DFT results

Compound & Space group & Case & Theory & Remark & Computed energy band gap [eV] & measured \\
\hline
wurtz-stannite Ag$_2$CdSiS$_4$ & - & - & sX-LDA & - & 1.88 & band gap = 2.56 eV (powder, diffuse reflectance) \\
Ag$_4$Al$_3$ & #71 & +2% biaxial (001) strain at constant perpendicular cell length & HSE06 hybrid DFT & - & 0.00 & - \\
Pt2CuSi & P4/mmm & - & HSE06 hybrid DFT & - & 0.00 & - \\
Rb$_2$TlI$_3$ & #71 & - & r2SCAN meta-GGA & - & 3.80 & - \\
ordered PbZnSe$_{1.5}$Te$_{0.5}$ & #160 & same cell size and shape as Cd$_2$Zn$_2$Se$_3$Te & M06-SX & - & 0.95 & - \\
beta-TeO$_3$ & - & under 4 GPa pressure & DFT (PBEsol) & doubtful: two programs disagree under PBEsol & 1.45 & TeO3 (VF3-type rhombohedral (phase I, beta-TeO3), R-3c) at ambient pressure: band gap = 3.25 eV (powder) \\
TiNb$_4$CN$_4$ & #156 & - & HSE06 hybrid DFT & - & 0.00 & - \\
CuAl & Pnma & - & HSE06 hybrid DFT & - & 0.00 & CuAl (body-centered orthorhombic): band gap = 0 eV (metallic, no gap) \\
RbAg$_5$ & #191 & - & DFT (PBEsol) & - & 0.00 & - \\
Rh3Sn & P63/mmc & - & HSEsol & - & 0.00 & - \\
ordered Ga$_{0.4}$Al$_{0.6}$N & #139 & under 4 GPa pressure & HSE06 hybrid DFT & - & 3.51 & Ga0.4Al0.6N (alloy, P63mc): band gap = 5.0 eV (film, 10 K, band-edge photoluminescence peak) \\
In$_2$Al$_2$N$_3$Sb & #5 & - & HSE03 & - & 0.00 & - \\
MgYNS & #123 & - & LAK & - & 1.40 & - \\
AgSO$_3$ & #11 & - & HSEsol & doubtful: this method may have relaxed the cell to another structure than the given one & 3.27 & - \\
ordered Ge$_{0.25}$Si$_{0.75}$ & #115 & under 1 GPa pressure & revPBE0 & - & 1.58 & - \\
ZrSi$_2$O$_6$ & #162 & - & r2SCAN meta-GGA & - & 4.32 & - \\